DFT results

* AlB4N5 [R3m], +2% biaxial strain in the (10-10) plane: GFN1-xTB (tight binding) calculated bandgap 0.61 eV
* trigonal InY3Al2N6 [P3m1]: DFT (PBE) ρ 4.665 g/cm³, average nearest-neighbor distance 2.065 Å, a-axis lattice constant 3.582 Å, unit cell dimension c 16.64 Å, ⟨d⟩ from the Y site to its 4 NNs 2.221 Å
* rhombohedral InBP2 [R3m]: DFT-LDA electronic density of states near the Fermi level (within about 0.2 eV) 0.089 states/eV per atom
* chalcopyrite AgInSe2 [I-42d]: MACE-MPA-0 (machine-learned potential) (remark: without LO-TO splitting) ω_max(Γ) 189 cm-1 [measured: highest zone-centre phonon 219 cm⁻¹ (single crystal, polarised far-infrared reflectivity at room temperature)]